First-principles data

formula, symmetry, case, functional, remark, result, experiment
dichromium nitride, Pnnm, "double counting: fixed, bands: r2scan, kelvin: 600", "r²SCAN+DMFT at 600 K with a fixed double counting, paramagnetic", -, "energy gap from paramagnetic DMFT 0.0 eV; largest long-time local moment (z component, paramagnetic DMFT) 0.69 Bohr magnetons; largest DMFT instantaneous local moment m_inst along the spin quantisation axis 2.16 Bohr magnetons", "Cr2N (P-31m): band gap 0 eV (metallic, no gap)"
Cu3 Ru1 Si3, P21/m, -, r2SCAN meta-GGA, -, crystal density 6.75 g/cc; formation energy ΔE_cp relative to the most competing phases 94 meV/atom; E_coh 4.76 eV atom⁻¹; total DOS at the Fermi energy 0.20 per eV per atom, -
Cd1 Pa2 Te4 Th3, P4/mmm, -, r²SCAN+rVV10, -, largest atomic magnetic moment 1.53 Bohr magnetons; volume magnetization μ_0M 0.00 T; absolute value of the spin polarization at E_F 0.00 %; FM stabilisation energy against the most favourable competing order -25 meV per magnetic atom, -
Al2 Fe1 Rh1, P4/mmm, -, r2SCAN meta-GGA, -, crystal density 6.84 g/cc; formation energy ΔE_cp relative to the most competing phases 34 meV/atom; E_coh 4.99 eV atom⁻¹; total DOS at the Fermi energy 0.17 per eV per atom, -
Cu2 F6 Fe1, P1, -, r²SCAN+U, -, V/N 12 Å³/atom, -
B2 F2 Mg1 O3, P21, -, r2SCAN meta-GGA, -, net magnetic moment μ 0.0 μB/atom, -
PrY3H6, R-3m, -, r²SCANh, 4f moments left out; the magnetic order is undecided, largest atomic magnetic moment 0.02 Bohr magnetons; volume magnetization μ_0M 0.03 T, -
Na3 Os5 Pb2, P-1, no spin, r2SCAN meta-GGA, -, heat of formation 0.0 eV atom⁻¹, -
Ga2Ge3Bi5, P21/m, -, r²SCAN+rVV10, -, V/N 30 Å³/atom, -
Li5 Na1 S3, Imm2, -, r²SCAN+rVV10, -, heat of formation -1.4 eV atom⁻¹, -
O5 W1 Zn3, P3, -, r2SCAN meta-GGA, -, heat of formation -1.7 eV atom⁻¹, -
Nb2V4O9, P-3c1, -, r2SCAN meta-GGA, -, heat of formation -2.6 eV atom⁻¹, -
Cu1 Mo1 Rh2, Cmcm, -, r2SCAN meta-GGA, -, heat of formation -0.1 eV atom⁻¹, -
Cs3NaGe4, Pnma, -, HSE06 hybrid DFT, -, V/N 39 Å³/atom, -
Au2 Hf4 Pt1 Si1, Amm2, -, r2SCAN meta-GGA, -, rigidity modulus 59 GPa; elastic modulus (E) 156 GPa, -
tetradymite-type Sb2Te2Se, R-3m, -, r²SCAN+D4, -, V/N 31 Å³/atom, "volume 30.32 Å³/atom (302 K, diffraction)"